First-principles data

zinc-blende CdO, +0.75% biaxial strain in the (001) plane by DFT (PBEsol) => volume 16 A^3/atom [observed: unstrained CdO (Fm-3m): volume 12.94 Å³/atom (diffraction)]
HfO8Zr3 (space group Pmm2, No. 25) by DFT (PBE) => ΔEf -3.3 eV atom⁻¹
PbGeNAs (space group P3m1) by DFT (PBE) => density of states within about 0.2 eV of the Fermi energy 0.333 states/eV per atom
lime (CaO) by PBE+D3 => volume 14 A^3/atom [observed: volume 13.91 Å³/atom (diffraction)]
InTe (space group C2/m) by PET-OMAD-S+D3(BJ) (machine-learned potential) => volume 28 A^3/atom [observed: InTe (Fm-3m): volume 29.22 Å³/atom (diffraction)]
Al2GaInO6 (space group R3, No. 146) by DFT (PBE) => lattice parameter along the a axis 5.054 angstrom, unit-cell edge length c 13.74 angstrom, crystal density 5.484 g/cm3, average nearest-neighbor distance 1.929 angstrom, d_min(Ga–first shell) 1.951 angstrom, largest Ga–ligand distance in the first coordination shell 2.174 angstrom
ZrMo3N4 (space group P-3m1), at 12 GPa by DFT (r2SCAN) => density of states within about 0.2 eV of the Fermi energy 0.352 states/eV per atom
InCrV2O8 (space group C2/m), -3% biaxial strain in the (001) plane, other dimensions held by DFT (PBE) => maximum local spin moment 2.811 Bohr magnetons
ZnAl2S4, sheet by HSE06@PBE => electron affinity (EA) 3.2 eV
Al2Os (space group Immm, No. 71) by WC (remark: doubtful: it includes the strain energy of another functional's geometry) => ΔEf -0.2 eV atom⁻¹
Ge2O6SnZr (space group R3m, No. 160), -1% biaxial strain in the (10-10) plane by B3LYP => theoretical Eg (direct) 4.476 eV
S2V (space group P-3m1, No. 164) by PBE+D3(BJ) => C13 18.18 GPa, C33 57.60 GPa, C44 26.84 GPa, Poisson's ratio (Voigt–Reuss–Hill average) 0.183